First-principles data

antiperovskite Sr3SnO by r2SCAN → V/N 27.3 Å³/atom
Mg2CdZnO4 (space group R3m) by MACE-MPA-0 (machine-learned potential) → V/N 10.7 Å³/atom
HfRhPtGa (space group No. 119) by PBEsol → V/N 15.5 Å³/atom
Mg2HgZnS4 (space group P3m1), at 2 GPa by OFR2 → V/N 21.6 Å³/atom
Ti4ZnInO2 (space group No. 187), under biaxial strain of +1.2% in the (10-10) plane by r2SCAN → V/N 13.8 Å³/atom
Mo2Cr3Fe (space group No. 166), uniaxial [11-20] strain of -3% by r2SCAN → V/N 12.5 Å³/atom
Li2CdTi6C3 (space group Cm) by GAM → V/N 14.9 Å³/atom
TaNbAs4 (space group Cm) by MACE-MPA-0 (machine-learned potential) → V/N 18.1 Å³/atom
CdI2-type SiS2 (space group P-3m1), +3% biaxial strain in the (0001) plane by rVV10 → V/N 19.5 Å³/atom [experiment: unstrained SiS2 (I-42d): volume = 21.34 Å³/atom (diffraction)]
Cd5S3SeTe (space group No. 44) by HSE06 → V/N 28.0 Å³/atom
Ge4Sn2S4TeSe (space group No. 8) by HSE06 → V/N 24.1 Å³/atom
monoclinic NiP2, under biaxial strain of +1.5% in the (010) plane by PET-OMat-S (machine-learned potential) → V/N 15.3 Å³/atom [experiment: unstrained NiP2 (C2/c): volume = 14.59 Å³/atom (diffraction)]